With DFT (r2SCAN), we obtain for hexagonal Li-Pt compound Li2Pt [P6/mmm] (remark: the lattice has imaginary phonons at 295 K in one or more functionals) an a of 4.169 Å and a cell parameter along the c axis of 2.6576 Å. In the lab, Li2Pt (P6/mmm) shows a = 4.2, c = 2.655 Å (diffraction). Calculations on wurtzite GaN co-doped with Mg (8.33% of cation sites) and Sn (8.33% of cation sites) (fully relaxed, single Ga40Mg4Sn4N48 SQS) with r2SCAN+rVV10 (remark: not checked against measurements) yield a lattice constant a of 3.218 Å and a cell parameter c of 5.221 Å. Calculations on La-doped polar orthorhombic ZrO2 (Pca2₁) with La on 6.25% of cation sites, compensating vacancies on 1.56% of O sites, and the dopants filling adjacent cation planes normal to b in turn (Zr30La2O63 periodic cell, no epitaxial constraint, relaxed lattice) with DFT-LDA (remark: not checked against measurements) yield a lattice constant a of 5.239 Å, a b-axis lattice parameter of 5.044 Å and a cell parameter c of 5.072 Å. With DFT (r2SCAN), we obtain for hexagonal Y-Cu-Pb compound YCuPb [P6_3mc] an a of 4.578 Å and a cell parameter along the c axis of 7.404 Å. Measurements on YCuPb (P63mc) find a = 4.559, c = 7.333 Å (X-ray powder diffraction). Calculations on TiO2 (rutile) ((100) film clamped to the lattice of IrO2, space group Pnn2, the ideal rutile cell's axes) with DFT-LDA (remark: not checked against measurements) yield an a of 4.485 Å, a unit cell parameter b of 4.440 Å, a unit-cell edge length c of 3.140 Å and a V/f.u. of 31.25 Å3. Calculations on the 180° domain wall on (10-10) in wurtzite Al0.667Zn0.167Hf0.167N (the zigzag inversion boundary IDB*, one random arrangement of 216 sites) with r2SCAN+rVV10 yield an a-axis lattice parameter (single domain) of 3.221 Å and a c (single domain) of 5.020 Å. Calculations on B3 (zinc blende) Al0.67Sc0.33N substitutionally doped with 4.17 cation% Be and 4.17 anion% O (fully relaxed, single Al30Sc16Be2N46O2 SQS) with DFT (r2SCAN) (remark: not checked against measurements) yield a lattice constant a of 4.526 Å. Calculations on oxygen-deficient, lanthanum-doped HfO2 in the polar Pca21 structure (compensating vacancies on 1.56% of O sites, dopants on 6.25% of cation sites and filling adjacent cation layers one by one along the c axis) (Hf30La2O63 periodic cell, no epitaxial constraint, relaxed lattice) with DFT (PBEsol) (remark: not checked against measurements) yield a lattice constant a of 5.249 Å, a b-axis lattice parameter of 5.052 Å and a cell parameter c of 5.074 Å. Calculations on wurtzite GaN with Mg on 16.7% of the cation sites and Si on 16.7% of the cation sites ((0001) film at +2% biaxial strain, one quasi-random Ga32Mg8Si8N48 cell) with DFT (PBEsol) (remark: not checked against measurements) yield a lattice constant a of 3.235 Å and a cell parameter c of 5.080 Å. With r2SCAN+rVV10, we obtain for sphalerite-structure AlN:(Zn,Si) with 4.17 at.% Zn and 4.17 at.% Si relative to all cations (fully relaxed, single Al44Zn2Si2N48 SQS) (remark: not checked against measurements) a lattice constant a of 4.365 Å. With r2SCAN+rVV10, we obtain for a cell of 16 MgO formula units in the NaCl structure with 2 Ca substituting for Mg (one quasi-random cell, stress-free, space group Fmmm, pseudocubic axes a ≤ b ≤ c) (remark: not checked against measurements) an a of 4.275 Å, a unit cell parameter b of 4.275 Å, a unit-cell edge length c of 4.276 Å, a V/f.u. of 19.54 Å3 and a largest departure of a unit-cell angle from 90° of 0.2 °. With DFT-LDA, we obtain for a (001) superlattice of anatase TiO2 and SnO2 (2 and 2 cation planes in turn, stress-free, space group Pmma, the ideal anatase cell's axes a ≤ b) (remark: not checked against measurements) an a of 3.797 Å, a unit cell parameter b of 3.873 Å, a unit-cell edge length c of 10.016 Å and a V/f.u. of 36.82 Å3. With DFT (PBEsol), we obtain for Na2CdPb [F-43m] an a of 7.349 Å. Experimentally, Na2CdPb (F-43m) has a = 7.39 Å (diffraction). Calculations on polar orthorhombic (Pca21) ZrO2 with Be on 3.12% of the cation sites and compensating vacancies on 1.56% of the O sites ((111) film at -2% biaxial strain, one quasi-random Zr31BeO63 cell) with DFT-LDA (remark: not checked against measurements) yield a lattice constant a of 5.171 Å, a b-axis lattice parameter of 4.995 Å and a cell parameter c of 4.978 Å. Calculations on CaTiO3 perovskite ((001) film at +2% biaxial strain, space group Pmn21, pseudocubic axes a ≤ b) with DFT (PBEsol) (remark: not checked against measurements) yield an a of 3.880 Å, a unit cell parameter b of 3.880 Å, a unit-cell edge length c of 3.754 Å, a V/f.u. of 56.51 Å3 and a mean interoctahedral B–X–B bond angle of 153.7 °. With DFT (PBEsol), we obtain for NaCl-type AlN with 16.7% Zn and 16.7% Ti substitution on the cation sublattice (fully relaxed, single Al32Zn8Ti8N48 SQS) (remark: not checked against measurements) a lattice constant a of 4.127 Å. Calculations on TiO2 in the rutile structure with Mg on 1 of the Ti sites and 1 O site left vacant in 8 formula units ((001) film, +2% biaxial misfit strain, most stable of the configurations tested, P1 phase, ideal rutile frame with a ≤ b) with DFT (PBEsol) (remark: not checked against measurements) yield an a of 4.702 Å, a unit cell parameter b of 4.702 Å, a unit-cell edge length c of 2.938 Å, a V/f.u. of 32.47 Å3 and a largest departure of a unit-cell angle from 90° of 1.6 °. With RPBE, we obtain for CsCl-type LuPd an a of 3.4836 Å. In experiments on it, a = 3.415 Å (CsCl type). With DFT (r2SCAN), we obtain for NiAs-type IrSn [P6_3/mmc] an a of 3.990 Å and a cell parameter along the c axis of 5.634 Å. In experiments on it, a = 3.988, c = 5.567 Å (NiAs type). With DFT (r2SCAN), we obtain for ScPt2Sn [Fm-3m] (remark: the lattice has imaginary phonons at 295 K in one or more functionals) an a of 6.569 Å. In experiments on ScPt2Sn (Fm-3m), a = 6.514 Å (diffraction). Calculations on LuCu2 [Imma] (axes a < b < c) with DFT (r2SCAN) yield an a of 4.217 Å, a unit-cell parameter b of 6.590 Å and a cell parameter along the c axis of 7.161 Å. Calculations on TiO2:Zr (rutile, 1 Zr_Ti in 8 f.u.) ((001) layer, +2% equibiaxial strain, P1 space group, rutile aristotype axes a ≤ b) with DFT (PBEsol) (remark: not checked against measurements) yield an a of 4.727 Å, a unit cell parameter b of 4.727 Å, a unit-cell edge length c of 2.951 Å, a V/f.u. of 32.96 Å3 and a largest departure of a unit-cell angle from 90° of 0.8 °. Calculations on Ga0.75Sc0.25N in the flat-layer P6_3/mmc-type hexagonal structure (planarity imposed), 12.5% of cation sites occupied by Lu (fully relaxed, single Ga30Sc12Lu6N48 SQS) with DFT (r2SCAN) (remark: not checked against measurements) yield a lattice constant a of 3.490 Å and a cell parameter c of 4.623 Å. Calculations on La/Al co-doped SrTiO3 perovskite (1 La replacing Sr and 1 Al replacing Ti per 4 f.u.) (lowest arrangement found, (110) film clamped to the lattice of SrRuO3, space group P1, pseudocubic axes a ≤ b) with DFT-LDA (remark: not checked against measurements; for one orientation of the dopants) yield an a of 3.827 Å, a unit cell parameter b of 3.828 Å, a unit-cell edge length c of 3.864 Å, a V/f.u. of 56.60 Å3, a mean interoctahedral B–X–B bond angle of 169.8 ° and a largest departure of a unit-cell angle from 90° of 1.1 °. With r2SCAN+rVV10, we obtain for NaCl-type AlN with 12.5% Ca and 12.5% Hf substitution on the cation sublattice (fully relaxed, single Al36Ca6Hf6N48 SQS) (remark: not checked against measurements) a lattice constant a of 4.239 Å. With DFT (PBEsol), we obtain for NaCl-type GaN with 4.17% Zn and 2.08% Ta substitution on the cation sublattice (fully relaxed, single Ga45Zn2TaN48 SQS) (remark: not checked against measurements) a lattice constant a of 4.232 Å. Calculations on α′-Ag3In with DFT (PBEsol) yield an a of 4.1392 Å. Measurements on Ag3In (Pm-3m) find a = 4.144 Å (diffraction). Calculations on ZrO2 (polar orthorhombic Pca2₁) doped with Ca on 3.12% of the cation sublattice and charge-balanced by vacancies on 1.56% of O sites ((111) thin film under -1% biaxial strain, one quasirandom Zr31CaO63 supercell) with DFT-LDA (remark: not checked against measurements) yield a lattice constant a of 5.192 Å, a b-axis lattice parameter of 5.006 Å and a cell parameter c of 5.035 Å. Calculations on Hf0.5Zr0.5O2 (polar orthorhombic Pca2₁) doped with B on 6.25% of the cation sublattice and charge-balanced by vacancies on 1.56% of O sites (fully relaxed, single Hf15Zr15B2O63 SQS) with r2SCAN+rVV10 (remark: not checked against measurements) yield a lattice constant a of 5.241 Å, a b-axis lattice parameter of 5.057 Å and a cell parameter c of 5.054 Å. Calculations on wurtzite Al0.67Sc0.33N with B on 8.33% of the cation sites (stress-free, one quasi-random Al28Sc16B4N48 cell) with DFT-LDA (remark: not checked against measurements) yield a lattice constant a of 3.229 Å and a cell parameter c of 4.837 Å. With DFT (r2SCAN), we obtain for orthorhombic Ca-Pt-Al compound CaPtAl [Pnma] (c > a > b) an a of 7.168 Å, a unit-cell parameter b of 4.274 Å and a cell parameter along the c axis of 7.799 Å. Experiment gives CaPtAl (Pnma) a = 7.158, b = 4.285, c = 7.754 Å (293 K, diffraction, on the paper's own axes). With DFT (PBEsol), we obtain for Sn-substituted anatase TiO2 (3 Sn on Ti sites per 8 formula units) (one special quasirandom structure, stress-free, space group P2, axes of the ideal anatase cell ordered a ≤ b) (remark: not checked against measurements) an a of 3.838 Å, a unit cell parameter b of 3.838 Å, a unit-cell edge length c of 10.024 Å and a V/f.u. of 36.91 Å3.